Calculated properties

crystal; space group; system; theory; calculated band gap [eV]; experiment
beta-Ga2O3; C2/m; +2% biaxial strain in the (001) plane; HSE06; 3.88; unstrained Ga2O3 (beta, monoclinic, C2/m): band gap = 4.85 eV
GdCuMnGe2; #119; -3.6% isotropic strain within the (100) plane; HISS; 0.00; -